DFT results

Experiment gives LiBr (Fm-3m) an optical gap of 7.2 eV (lowest absorption peak). Within r²SCAN+rVV10, wurtzite LiBr (space group P63mc) is found to have a calculated widest gap in the density of states around EF of 5.563 eV and a calculated ε(lowest unoccupied) − ε(highest occupied) of 5.563 eV.

Within PBE0@PBE, trigonal WMoSe3Te (space group P3m1) is found to have a calculated widest gap in the density of states around EF of 1.748 eV and a calculated ε(lowest unoccupied) − ε(highest occupied) of 1.748 eV.